Computed values

Na3InCo2O6 in C2/m
functional: r2SCAN
remark: doubtful: it includes the strain energy of another functional's geometry
E_form: -1.7 eV per atom

SnGeTe2 in Pm
functional: GLLB-SC
calculated band gap: 0.2 eV

(100)-oriented AsIn3P2 surface in I-4m2, No. 119, 8.5 Å slab
functional: r2SCAN
ionization potential (IP): 5.3 eV

(110)-oriented half-Heusler BiLuPt surface, 6.9 Å slab
functional: PBE
calculated band gap: 0.0 eV

rock-salt FNa in Fm-3m, No. 225
functional: HSE06@PBE
calculated lowest direct band-gap energy E_dir: 8.495 eV
experiment: band gap 11.5 eV

ordered Ge1.5Si1.5N4 in Pm, No. 6, point defect Va_Ge^0 (site 1 of 3), pure-element reservoirs, 28-atom supercell
functional: PBE
remark: doubtful: it includes the strain energy of another functional's geometry
E_f: 8.3 eV

(11-20)-oriented CdMnSe2 surface in R3m, No. 160, 8.6 Å slab
functional: PBEsol
ionization potential (IP): 4.9 eV

CNNbW in P3m1, No. 156, point defect Hf_W, 1-in-9 replacement
functional: PBEsol
density of states within about 0.4 eV of the Fermi energy: 0.316 states/eV per atom